First-principles data

Within SevenNet-l3i5 (machine-learned potential), rhombohedral LiAgTaNbO6 (space group R3) is found to have a GH of 34.61 GPa, a VRH Young's modulus of 92.07 GPa, a single-crystal elastic constant C11 of 153.8 GPa, a single-crystal elastic constant C12 of 59.46 GPa, a single-crystal elastic constant C13 of 54.84 GPa and a single-crystal elastic constant C33 of 166.7 GPa. A neutral Sr-on-Mg antisite in tetragonal LiSr4Mg (space group I422) (24 atoms/cell) was studied in PBEsol, where its average DOS within approximately ±0.4 eV of the Fermi level equals 1.189 states/eV per atom. Within BLYP, a film with its surfaces parallel to the (100) planes of hafnia (approx. thickness 7 Å, Se instead of the outermost O) (remark: doubtful) is found to have a work function φ of 3.6 eV. rhombohedral Ga2TeSe (space group R3m) was studied in PBE0@PBE (remark: doubtful: the step to a band edge, which was taken from another method's bands, may not hold here), where its theoretical minimum vertical band gap equals 1.081 eV. Measurements on GaTe0.5Se0.5 (alloy, monoclinic, C2/m) find a band gap of 1.8 eV (nanostructure, photoluminescence). tetragonal Pt8In2As (space group P4/mmm) was studied in PBEsol, where its average DOS within approximately ±0.4 eV of the Fermi level equals 0.467 states/eV per atom. Within PBE, NiCu2 (space group Immm) is found to have a theoretical band gap Eg of 0.0 eV. Within LDA, cubic STO is found to have a theoretical max. energy gap near EF of 1.809 eV and a theoretical HOMO-LUMO energy gap ΔEHL of 1.809 eV. In the lab, SrTiO3 (Pm-3m) shows a band gap of 3.25 eV (perovskite, indirect). Within LDA, Hf4TeS3O20 (space group Pm) (remark: doubtful) is found to have an electron band mass of 1.88 m0.